DFT results

monoclinic Ru$_2$Si [C2/m, monoclinic] / r²SCAN / lattice constant a 10.11 Å / lattice constant b 2.833 Å / lattice constant c 5.632 Å
monoclinic RuIr$_3$ [C2/m, monoclinic] / r²SCAN / lattice constant a 5.412 Å / lattice constant b 5.412 Å / lattice constant c 8.123 Å
tetragonal NbPt$_3$ [I4/mmm, tetragonal], Pd$_{Pt}$ defect (site 1 of 2), 3.7% Pd doping / r²SCAN / lattice constant a 3.939 Å / lattice constant c 8.055 Å / mean distance from the doped site to its 12 nearest neighbours 2.803 Å / change in volume per atom -0.102 %
chalcopyrite copper indium disulfide [I$\bar{4}$2d, tetragonal], Ga$_{In}$ defect, 25% Ga doping / HSE / lattice constant a 5.504 Å / mean distance from the doped site to its 4 nearest neighbours 2.314 Å / change in volume per atom -3.028 %
Al2Ti2GeO9 [C2/m], N substituting for O (site 1 of 7), 1 in 18 / HSE / lattice constant a 14.96 Å / lattice constant b 5.666 Å / lattice constant c 7.233 Å / mean distance from the doped site to its 3 nearest neighbours 1.935 Å / change in volume per atom 0.316 %
InGaAs2 [Pmm2], Bi substituting for As (next to 3 Ga and 1 In), 1 in 12 / r²SCAN / lattice constant a 4.200 Å / lattice constant b 12.65 Å / lattice constant c 5.924 Å / mean distance from the doped site to its 4 nearest neighbours 2.719 Å / change in volume per atom 2.849 %
cubic perovskite BaMoO$_3$ [Pm$\bar{3}$m, cubic] / r²SCAN / lattice constant a 4.037 Å; vs experimental value: a = 4.04 Å (perovskite type)
tetragonal ordered Cd$_{0.75}$Hg$_{0.25}$Te [I$\bar{4}$2m, tetragonal], Bi$_{Te}$ defect, 1 in every 16 substituted / r²SCAN / lattice constant a 6.526 Å / lattice constant c 13.30 Å / mean distance from the doped site to its 4 nearest neighbours 2.855 Å / change in volume per atom 0.287 %
cubic Mg$_2$VO$_4$ [Fd$\bar{3}$m, cubic], Hf$_{V}$ defect, 1 in every 4 substituted / GGA-PBEsol / lattice constant a 8.399 Å / mean distance from the doped site to its 4 nearest neighbours 1.956 Å / change in volume per atom 2.619 %
tetragonal TaMoN [P4/nmm, tetragonal], Zr$_{Mo}$ defect, 1 in every 8 substituted / r²SCAN / lattice constant a 3.093 Å / lattice constant c 7.859 Å / mean distance from the doped site to its nearest neighbour 2.317 Å / change in volume per atom 1.624 %
rhombohedral GeSi$_{13}$ [R3m, rhombohedral], P$_{Si}$ defect (site 2 of 13), 2.56% P doping / r²SCAN / lattice constant a 3.853 Å / lattice constant c 65.89 Å / mean distance from the doped site to its 4 nearest neighbours 2.342 Å / change in volume per atom -0.619 %
tetragonal WRu$_2$Ga [P4/mmm, tetragonal] / r²SCAN / lattice constant a 2.984 Å / lattice constant c 6.315 Å
orthorhombic YSnSe$_2$O [Cmme, orthorhombic], Zr$_{Y}$ defect, 1 in every 6 substituted / rVV10 / lattice constant a 5.526 Å / lattice constant b 5.532 Å / lattice constant c 15.05 Å / mean distance from the doped site to its 4 nearest neighbours 2.111 Å / change in volume per atom -1.415 %
lautite (CuAsS) / r²SCAN / lattice constant a 11.34 Å / lattice constant b 3.771 Å / lattice constant c 5.408 Å; vs experimental value: a = 11.356, b = 3.754, c = 5.453 Å (diffraction, on the paper's own axes)
tetragonal LaAuN [P4/nmm, tetragonal] / r²SCAN / lattice constant a 3.672 Å / lattice constant c 8.163 Å / density 10.56 g/cm³ / mean distance to the nearest neighbour 2.377 Å / shortest distance between two atoms 2.358 Å
AuCu5Ga2 [I4/mmm] / r²SCAN / lattice constant a 5.305 Å / lattice constant c 7.429 Å
rhombohedral ordered Cd$_{0.2}$Hg$_{0.4}$Zn$_{0.4}$Te [R3m, rhombohedral] / HSE / lattice constant a 4.521 Å / lattice constant c 55.53 Å / density 6.501 g/cm³ / mean distance to the nearest neighbour 2.735 Å / shortest distance between two atoms 2.660 Å
Sr$_3$MgIn$_2$, slab model of the (110) surface, film thickness ~9 Å / GGA-PBEsol / lattice constant a 5.742 Å / lattice constant b 12.03 Å / mean distance to the nearest neighbour 3.427 Å / height between the outermost atoms 5.807 Å
Cs2AgAuCl6 [I4/mmm] / r²SCAN / lattice constant a 7.277 Å / lattice constant c 11.18 Å; vs experimental value: a = 7.38, c = 11.01 Å (tetragonal perovskite superlattice)
full-Heusler MnCo$_2$Sn, Pb$_{Sn}$ defect, 1 in every 8 substituted / r²SCAN / lattice constant a 5.966 Å / mean distance from the doped site to its 8 nearest neighbours 2.615 Å / change in volume per atom 0.798 %
Na2NiGaF7 [Imma], Pb substituting for Na (site 1 of 2), 1 in 8 / r²SCAN (remark: not the ground state) / lattice constant a 7.157 Å / lattice constant b 10.29 Å / lattice constant c 7.541 Å / mean distance from the doped site to its 8 nearest neighbours 2.562 Å / change in volume per atom 3.562 %
Mn3Fe3Ni [R3m] / r²SCAN (remark: doubtful: the cell may not be fully relaxed) / lattice constant a 4.056 Å / lattice constant c 17.69 Å
monoclinic SrLaY$_2$Co [P2/m, monoclinic], Sc$_{La}$ defect, 1 in every 6 substituted / r²SCAN / lattice constant a 5.279 Å / lattice constant b 5.528 Å / lattice constant c 5.532 Å / mean distance from the doped site to its 2 nearest neighbours 2.587 Å / change in volume per atom -1.988 %
tetragonal V$_2$Rh$_9$Al [P4/mmm, tetragonal] / r²SCAN / lattice constant a 3.782 Å / lattice constant c 11.34 Å